DFT results

Calculations on Sr2RhP in R3m with r2SCAN+rVV10 yield a mean atomic volume of 30.1 A^3/atom. With r2SCAN, we obtain for Cr2YLaC3 in Cm, #8 a mean atomic volume of 14.4 A^3/atom. With r2SCAN, we obtain for Be2La2SiO7 in P-42_1m, #113 a mean atomic volume of 11.8 A^3/atom. With r2SCAN+rVV10, we obtain for ZnSrNa2Sb2 in Pmc2_1, #26 a mean atomic volume of 27.5 A^3/atom. With r2SCAN, we obtain for ZrRhIrIn in I-4m2 a mean atomic volume of 17.0 A^3/atom. With r2SCAN+U, we obtain for VAl2MgO6 in P1, #1 a mean atomic volume of 9.2 A^3/atom. Calculations on RbK2Te3 in Cmcm with r2SCAN+rVV10 yield a mean atomic volume of 43.2 A^3/atom. With r2SCAN+rVV10, we obtain for Ca3Rb2Br8 in C2/m, #12 a mean atomic volume of 37.6 A^3/atom. Calculations on Mn2O3F in C2, #5 with r2SCAN+U yield a mean atomic volume of 10.1 A^3/atom. Measurements on C6H9NO5S (P21) find a volume of 9.53 Å³/atom (293 K, diffraction). With r2SCAN+rVV10, we obtain for C6H9NO5S in P2_1, #4 a mean atomic volume of 9.0 A^3/atom. Calculations on InTiZr2C in P4/mmm, #123 with r2SCAN yield a mean atomic volume of 17.9 A^3/atom. With r2SCAN+U, we obtain for Na2NpBr6 in P42/mnm a mean atomic volume of 33.7 A^3/atom. With r2SCAN, we obtain for UBaLiN3 in P2_1/m, #11 a mean atomic volume of 16.0 A^3/atom. Calculations on YIrGa4 in Pmma with r2SCAN yield a mean atomic volume of 17.9 A^3/atom. Calculations on Rb3La2PrTe6 in C2/m with r2SCAN+rVV10 yield a mean atomic volume of 40.1 A^3/atom. Calculations on VPuCsI6 in P312, #149 with r2SCAN+U+rVV10 yield a mean atomic volume of 48.1 A^3/atom. Calculations on C12H10Br2N2 in P2_1/c, #14 with r2SCAN+rVV10 yield a mean atomic volume of 10.7 A^3/atom. Calculations on Bi2In2Ba2P in C2/m, #12 with r2SCAN+rVV10 yield a mean atomic volume of 32.7 A^3/atom. Calculations on PON in Cc, #9 with r2SCAN yield a mean atomic volume of 11.6 A^3/atom. Calculations on LiTiIrSi in F-43m with r2SCAN yield a mean atomic volume of 13.2 A^3/atom. With r2SCAN, we obtain for La2Zr3Si4 in P21/c a mean atomic volume of 21.8 A^3/atom. Calculations on PtIrMo in Imm2, #44 with r2SCAN yield a mean atomic volume of 14.9 A^3/atom. Calculations on MnV2Ge in Ama2, #40 with r2SCAN yield a mean atomic volume of 13.0 A^3/atom. With r2SCAN+rVV10, we obtain for NbRbCs2Te4 in I-42m, #121 a mean atomic volume of 45.0 A^3/atom. With r2SCAN, we obtain for V5W2Cr in I4/mmm a mean atomic volume of 13.7 A^3/atom. Calculations on Sn3AlTi5 in P6_3/mcm, #193 with r2SCAN yield a mean atomic volume of 18.2 A^3/atom. With r2SCAN, we obtain for K2SO3 in P-3m1, #164 a mean atomic volume of 17.7 A^3/atom. Experiment gives C6H15Cl3N3Sc (P21/m) a volume of 11.37 Å³/atom (150 K, diffraction). Calculations on C6H15Cl3N3Sc in P2_1/m, #11 with r2SCAN+rVV10 yield a mean atomic volume of 10.9 A^3/atom. With r2SCAN, we obtain for KLiZn2O3 in P42/mnm a mean atomic volume of 12.4 A^3/atom. With r2SCAN, we obtain for RbZn2Se2O7H in P-1, #2 a mean atomic volume of 15.2 A^3/atom. Calculations on FeTlF3 in Cmmm, #65 with r2SCAN+U yield a mean atomic volume of 14.6 A^3/atom. With r2SCAN, we obtain for SnGaBa in P6_3/mmc, #194 a mean atomic volume of 31.9 A^3/atom.